* AlTlSrTeSe3 (space group Aem2): r2SCAN+D3(BJ)-ATM+SOC conduction-band effective mass 0.18 m_e
* CuRuZrSc (space group P4mm): HSE06 (remark: doubtful: it includes the strain energy of another functional's geometry) formation enthalpy -0.52 eV/atom
* PtWTi2 (space group Fm-3m): r2SCAN e-ph coupling constant 0.103, conduction-electron mean free path at 300 K 23.04 nm
* RhLaF6 (space group R-3): PBEsol GH 11.41 GPa, E_Hill 18.03 GPa, elastic stiffness constant C11 18.41 GPa, elastic stiffness constant C12 -14.02 GPa, elastic stiffness constant C13 4.52 GPa
* Ir3Fe (space group P4/mmm): OFR2 net spin moment 0.00 Bohr magnetons per atom
* Zn2CdSeTe2 (space group I-4m2): r2SCAN lowest optical phonon frequency at Γ (imaginary shown as negative) 40.19 cm⁻¹
* Au2HfMg (space group Fm-3m), fixed MgHfPd2 cell: SOGGA (remark: without LO-TO splitting) top zone-centre optical mode 287 cm⁻¹
* ordered AlP0.8As0.2 (space group I-4), at 0.5 GPa: LDA V/N 20.5 Å³ per atom
* Ga2Au3Ba (space group P6/mmm), fixed BaPd3Ga2 cell: BEEF-vdW density of states N(E) averaged over approximately EF ± 0.2 eV 0.486 states/eV per atom
* ordered In0.6Al0.4Sb0.4As0.6 (space group R3m), ε_[1-100] = -1%, uniaxial: PET-MAD-S 1.6 (machine-learned potential) V/N 28.6 Å³ per atom
* TaNbV4 (space group F-43m): PBEsol incompressibility 206 GPa
* NaAsSe2 (space group R-3m): HSE06 formation enthalpy -0.52 eV/atom
* AgEuTeF (space group P4/nmm): LDA (VWN) maximum site-projected spin moment 6.792 μB
* InGa2AlN2As2 (space group Pm), at 6 GPa: r2SCAN density of states N(E) averaged over approximately EF ± 0.2 eV 0.118 states/eV per atom
* B2PAs (space group I-42d), ε = -4.5% along [110], all other strain components zero: r2SCAN+D3(BJ) lowest optical phonon frequency at Γ (imaginary shown as negative) 224.1 cm⁻¹
* ZnInMg5 (space group P4/mmm): SevenNet-0 (machine-learned potential) incompressibility 38 GPa
* ordered Mg0.25Zn0.75O (space group Cmmm), ε_[100] = -1.6%, uniaxial: PBE0 calculated band gap 3.88 eV [experiment: Mg0.25Zn0.75O (alloy, P63mc): band gap = 3.83 eV (film, optical absorption)]
* Zn3S2Te (space group P3m1): PBEsol calculated minimum direct band gap 0.212 eV
* ordered Sn0.25Ge0.125Si0.625 (space group Pmm2): HISS V/N 23.3 Å³ per atom
* Ni6Pt2Fe2CuMn (space group I4mm): BEEF-vdW (remark: doubtful: it includes the strain energy of another functional's geometry) mixing enthalpy with respect to P4mm MnFePtNi3 and P4mm CuFePtNi3 -22.45 meV/atom
* Ir3Re (space group P63/mmc): r2SCAN V/N 14.2 Å³ per atom
* Ta2As (space group P-62m): PET-MAD-S 1.6 (machine-learned potential) formation enthalpy -0.36 eV/atom
* SnMnBa (space group P4/nmm): PBEsol transverse elastic wave velocity in the polycrystal 1.871 km s⁻¹, elastic-constant Debye temperature TD 201.3 K
* Cu2AuZr (space group Pmm2): PET-MAD-S 1.6 (machine-learned potential) (remark: doubtful: it relaxed to a cell whose proportions differ from the given one's by over 8%) V/N 15.8 Å³ per atom